Computed values

Within SevenNet-l3i5 (machine-learned potential), Zr2NbCN2 (space group I4mm) is found to have an incompressibility of 256 GPa. Within optB88-vdW, bcc Ta (+1.5% equibiaxial strain in (001)) is found to have a V/N of 18.4 Å^3/atom. When unstrained Ta (Im-3m) is measured, the volume is 18.01 Å³/atom (diffraction). CaMg2N2 (space group P-3m1) was studied in GGA-PBEsol, where its G_Hill equals 77.22 GPa, its VRH-averaged elastic modulus E equals 186.7 GPa, its c11 equals 221.8 GPa, its c12 equals 65.31 GPa and its c13 equals 55.94 GPa. stishovite (SiO2) (space group P42/mnm) was studied in LDA, where its calculated minimum direct band gap equals 5.372 eV. Experimentally, it has an optical gap of 8.75 eV (single crystal, 290 K, optical absorption threshold). Within GGA-PBE, PbAg3 (space group Pm-3m) is found to have a G_Hill of 14.63 GPa, a VRH-averaged elastic modulus E of 40.87 GPa, a maximum zone-centre vibrational frequency of the computational cell of 115.6 cm⁻¹, a ΔE_mix vs. Fm-3m Pb and Fm-3m Ag of 86.29 meV atom⁻¹, an isotropic Poisson ratio (VRH) of 0.397 and a longitudinal wave velocity of the polycrystalline aggregate of 2.830 km/s. Ru2NbTa (space group P4/mmm) was studied in GGA-PBEsol, where its direction-averaged ρλ equals 7.594 10⁻¹⁶ Ω m², its ρλ perpendicular to the c-axis equals 7.774 10⁻¹⁶ Ω m², its ρλ figure of merit for c-axis transport equals 7.259 10⁻¹⁶ Ω m², its isotropic Poisson ratio (VRH) equals 0.345, its longitudinal wave velocity of the polycrystalline aggregate equals 5.412 km/s and its isotropic aggregate V_S equals 2.635 km/s. Within LDA, ZnO (space group F-43m) is found to have a hole conductivity effective mass (directional harmonic mean) of 0.397 m_0. Experiment gives ZnO (wurtzite, P63mc) a hole mass of 0.59 m_e (single value). delafossite CoPtO2 was studied in PBE+U, where its calculated VBM–CBM gap equals 0.00 eV. In experiments on it, the band gap is 0 eV (delafossite 3R, metallic, no gap). Within GFN1-xTB (tight binding), Pt (space group Fm-3m) (+1.5% biaxial strain in the (001) plane) is found to have a V/N of 17.3 Å^3/atom. When unstrained Pt (Fm-3m) is measured, the volume is 15.08 Å³/atom (diffraction). Within LDA, CsCl-type LiAg (space group Pm-3m) (+2% biaxial strain in the (110) plane) is found to have a V/N of 14.4 Å^3/atom. In the lab, unstrained LiAg (Pm-3m) shows a volume of 15.90 Å³/atom (diffraction). Within GFN1-xTB (tight binding), Sn3Si5 (space group P-43m) is found to have a G_Hill of 25.63 GPa, a VRH-averaged elastic modulus E of 68.79 GPa, a maximum zone-centre vibrational frequency of the computational cell of 436.4 cm⁻¹, a ΔE_mix vs. Fd-3m Sn and Fd-3m Si of 145.1 meV atom⁻¹, an isotropic Poisson ratio (VRH) of 0.342 and an empirically predicted hardness H_V of 3.869 GPa. Within GGA-PBE, In3La (space group Pm-3m) is found to have a V/N of 27.3 Å^3/atom. zinc blende InP (space group F-43m) (+1.5% equibiaxial strain in (111)) was studied in GGA-PBEsol, where its incompressibility equals 60 GPa. As measured, unstrained InP (F-43m) has a bulk modulus of 71.1 GPa. rock salt MgSe (pressure: 6 GPa) was studied in GGA-PBEsol, where its V/N equals 18.7 Å^3/atom. hexagonal diamond Si (+1.5% equibiaxial strain in (10-10)) was studied in GGA-PBE, where its calculated VBM–CBM gap equals 0.29 eV. When unstrained Si (4-layer polytype, P63/mmc) is measured, the band gap is 1.2 eV (optical transmission). Within PET-MAD-S 1.6 (machine-learned potential), Zn2SeTe (space group P-4m2) is found to have a V/N of 25.5 Å^3/atom.